Experimentally, NaAlGe (P4/nmm) has a volume of 21.46 Å³/atom (diffraction). According to MACE-MPA-0 (machine-learned potential), NaAlGe (space group P4/nmm, no. 129) has a volume of 20.9 Å³/atom.

In experiments on MgO (Fm-3m), the volume is 9.34 Å³/atom (296 K, diffraction). At the rev-vdW-DF2 level, MgO (space group P4/mmm, no. 123) shows a volume of 16.1 Å³/atom.